Simulation summary

trigonal GaAgP$_2$Se$_6$ (#163) was studied in HSE06+D3, where its volume equals 24 A^3/atom. When GaAgP2Se6 (P-31c) is measured, the volume is 23.44 Å³/atom (diffraction).
In4PAsSb2 (C2) was studied in revPBE0, where its calculated band gap E$_g$ equals 0.9 eV.
eta-AuSn4 (Ccce) (+1% uniaxial strain along [010]) was studied in DFT (PBEsol), where its volume equals 25 A^3/atom. Measurements on unstrained AuSn4 (Aea2) find a volume of 24.84 Å³/atom (diffraction).
Within MACE-MPA-0 (machine-learned potential), monoclinic Cu$_2$Pd$_8$Fe (#12) (+2% biaxial strain in the (001) plane) is found to have a strain energy of 8.072 meV/atom and a mean in-plane stress σ$_∥$ (positive = tensile) of 4.259 GPa.
hexagonal SrHOCl (#186) (+1.5% biaxial strain in the (11-20) plane) was studied in r2SCAN meta-GGA (remark: doubtful), where its reciprocal of the direction-averaged inverse hole effective mass equals 3.697 m_0.
Within PET-OMat-S (machine-learned potential), monoclinic TlK$_2$CsCl$_4$ (#10) (+0.5% biaxial strain in the (010) plane) is found to have a volume of 36 A^3/atom.
trigonal ordered Hf$_{0.6}$Ti$_{0.4}$Se$_{1.8}$Te$_{0.2}$ (#156) (-4.5% uniaxial strain along [11-20]) was studied in r2SCAN+D3(BJ) (remark: doubtful: the average over energy may be far from the value at the Fermi level itself, and can even change the other way), where its electronic DOS in a window of about ±0.4 eV centered on the Fermi energy equals 0.203 states/eV per atom.
orthorhombic Sn$_2$Ba$_3$O$_7$ (#65) (-0.8% biaxial strain in the (100) plane) was studied in HSE06 hybrid DFT, where its calculated band gap E$_g$ equals 3.5 eV.
Within DFT (PBEsol), orthorhombic Cr$_2$IrAsO$_8$ (#65) is found to have a formation energy from the elements of -1.6 eV/atom.
Within r2SCAN meta-GGA, tetragonal Fe$_2$Pr$_2$O$_3$Se$_2$ (#139) (+1.5% biaxial strain in the (001) plane) is found to have a net spin moment of 1.3 Bohr magnetons per atom.
tetragonal W$_5$Ge$_3$ (#140) was studied in r2SCAN meta-GGA, where its lattice constant a equals 9.826 angstrom, its lattice constant c equals 5.020 angstrom, its mass density equals 15.58 g/cm^3, its average nearest-neighbour interatomic distance equals 2.562 angstrom, its shortest bond length from Ge to its first coordination sphere equals 2.510 angstrom and its distance from germanium to the furthest atom in its first coordination sphere equals 2.852 angstrom. In experiments on it, a = 6.25, c = 11.72 Å (Cr5B3 type, quenched from 77 kbar synthesis, X-ray powder diffraction).
Within r2SCAN meta-GGA, tetragonal Sc$_5$Sb$_4$Se (#87) (-0.75% uniaxial strain along [100]) is found to have a calculated band gap E$_g$ of 0.0 eV.
tetragonal strontium orthosilicate (#139) was studied in BEEF-vdW, where its c$_{13}$ equals 78.88 GPa, its c$_{33}$ equals 217.8 GPa, its c$_{44}$ equals 71.82 GPa, its ν$_{VRH}$ equals 0.238, its v$_L$ (polycrystal) equals 6.617 km s⁻¹ and its aggregate shear-wave velocity V$_S$ equals 3.880 km s⁻¹.
Within MACE-MPA-0 (machine-learned potential), L10 PtCo (#123) (remark: without LO-TO splitting) is found to have a highest optical phonon frequency at Γ of 190 cm-1.
Within r2SCAN meta-GGA, LaLuV2O8 (I-4m2) (-2.4% biaxial strain in the (100) plane) is found to have a strain energy of 18.16 meV/atom and a mean in-plane stress σ$_∥$ (positive = tensile) of -8.597 GPa.
trigonal WScLaO$_6$ (#149) was studied in HSE06 hybrid DFT, where its formation energy from the elements equals -3.1 eV/atom.